Calculated properties

Formula; Space group; Case; Theory; Remark; Result; experiment
LaCuSTe; P21/c; -; HSE06 hybrid DFT; -; V/N 24 Å³ per atom; volume 23.46 Å³/atom (153 K, diffraction)
Ba5AgZn4; P4/mmm; (110) surface, 8.5 Å film; HISS; -; WF 2.5 eV; -
Ca2SiGeO6; Fm-3m; -; DFT (PBEsol); doubtful: the cell and its end members may not have kept one structure; ΔH_mix relative to CaSiO3 (Pm-3m) and CaGeO3 (Pm-3m) 1.785 meV atom⁻¹; -
Pb2SeTe; I41/amd; (100) surface, 15.7 Å film; DFT-LDA; -; computed direct gap E_g,dir 0.589 eV; bulk PbSe0.5Te0.5 (alloy, Fm-3m): band gap 0.3 eV (300 K, optical gap)
ZrMnPt2; -; (100) film, about 8 Å thick, with Fe for the outermost Mn; PBEsol+DMFT; -; "largest lasting magnetic moment of any d shell in the paramagnetic regime 3.564 μ_B; largest instantaneous d-shell magnetic moment 3.718 μ_B"; -
Ti3Rh2NiGaAl2; Amm2; neutral N interstitial, 27-atom cell; DFT (PBEsol); -; N(E) within ~0.4 eV of E_F 0.579 states/eV per atom; -
Mo2Ru4CuAl intermetallic; R-3m; -; SevenNet-l3i5 (machine-learned potential); -; "single-crystal elastic constant C44 63.28 GPa; Hill-averaged Poisson ratio 0.381; speed of sound (longitudinal, polycrystalline) 6.193 km/s; S-wave velocity of the polycrystalline material 2.712 km/s; θ_D from elastic constants 376.2 K"; -
Li2O; Pnma; (010) surface, 4.6 Å film; HSE12s; -; computed bandgap 3.8 eV; bulk Li2O (Fm-3m): band gap 8.0 eV
RuPt4Cu2Al intermetallic; P4/mmm; neutral copper vacancy (next to 4 Al and 8 Pt), 32-atom cell; HSE06 hybrid DFT; -; N(E) within ~0.4 eV of E_F 0.535 states/eV per atom; -
UAu2Al2 intermetallic; Cmme; -; DFT (PBEsol); not the ground state; "N(E) within ~0.4 eV of E_F 1.652 states/eV per atom; spin polarization P close to the Fermi level 67.06 %; maximum site-projected spin moment 2.190 μ_B"; -
digallium pentatelluride; I4/m; (101) facet, 10.3 Å film; rSCAN; -; computed bandgap 1.2 eV; Ga2Te5 (I4/m): smallest direct gap 1.36 eV (film, optical absorption corrected for scattering)
PtBi2; P-3m1; Sb substituting for Bi, 16.7% Sb; SCAN; -; N(E) within ~0.4 eV of E_F 0.530 states/eV per atom; -
AsNbO4; P21; neutral oxygen vacancy (site 2 of 4), 24-atom cell; TASK; -; computed electronic gap between occupied and empty levels 1.893 eV; -
Ba3Au4Cu2 intermetallic; C2/m; (001) facet, 8.7 Å film; SOGGA; doubtful; N(E) within ~0.2 eV of E_F 0.349 states/eV per atom; -
Ca6Sn2O; P-3m1; (0001) surface, 11.3 Å film; MACE-MPA-0 (machine-learned potential); -; surface formation energy 0.6 J m⁻²; -
barium strontium manganese oxide Ba2SrMnO6; Fm-3m; -; OFR2; doubtful: it includes the strain energy of another functional's geometry; E_form -2.3 eV/atom; -
Ta2MoCN2; Pm; -; DFT (PBEsol); -; V/N 11 Å³ per atom; -
lanthanum palladium boride La2Pd6B; R-3m; (0001) facet, 5.1 Å film; HSEsol; -; N(E) within ~0.2 eV of E_F 0.315 states/eV per atom; -
indium(II) sulfide; -; freestanding sheet; HSE06 hybrid DFT; -; "computed widest band gap in the vicinity of the Fermi level 2.592 eV; computed electronic gap between occupied and empty levels 2.592 eV"; -
tantalum heminitride; P-31m; (10-11) facet, 6.7 Å film; DFT (PBEsol); -; N(E) within ~0.2 eV of E_F 0.715 states/eV per atom; -
YRhCd4 intermetallic; F-43m; -; SOGGA; -; bulk modulus K 102 GPa; -
rubidium zinc phosphide RbZnP; P-6m2; (11-20) facet, 12.2 Å film; DFT-LDA; doubtful: it includes the strain energy of another functional's geometry; surface formation energy 0.5 J m⁻²; -
Ti4Si3Ge; P2/m; neutral silicon vacancy (site 3 of 3), 32-atom cell, from the pure elements; rMS-RPBEl; doubtful: it includes the strain energy of another functional's geometry; formation energy E_f 2.1 eV; -
YIrZn intermetallic; P31m; scandium replacing yttrium, 1 in 9; HSE06 hybrid DFT; -; N(E) within ~0.4 eV of E_F 0.383 states/eV per atom; -
In3GaAl4SbAs7; Pm; -; vdW-DF2; -; ΔH_mix relative to In3GaAl4Sb8 (Pm) and In3GaAl4As8 (Pm) 20.49 meV atom⁻¹; -
W7Co6 intermetallic; R-3m; (10-11) facet, 8.1 Å film; r2SCAN meta-GGA; -; N(E) within ~0.2 eV of E_F 1.013 states/eV per atom; -
cadmium mercury sulfide CdHgS2; P3m1; bismuth replacing sulfur (next to 4 Cd), 1 in 16; r2SCAN+D3(BJ)-ATM; -; substitution energy E_sub 3.2 eV; -
SrMg4La5; P4/mmm; Zr substituting for La (8-fold site), 1 in 20; DFT (PBEsol); -; N(E) within ~0.4 eV of E_F 1.146 states/eV per atom; -
calcium vanadium oxide CaV3O8; C2/m; (110) facet, 4.7 Å film; LDA+U; -; net magnetization 0.1 μB/atom; -
strontium nickel copper silicide SrNiCuSi; R3m; (11-20) facet, 10.1 Å film; HSE06 hybrid DFT; -; N(E) within ~0.2 eV of E_F 0.470 states/eV per atom; -
KNaEuNbO5; P4/nmm; (100) surface, 11.3 Å film; GAM; -; net magnetization 0.7 μB/atom; -
MoNi2 intermetallic; P6/mmm; (11-20) facet, 10.1 Å film; r2SCAN+rVV10; -; surface formation energy 3.2 J m⁻²; -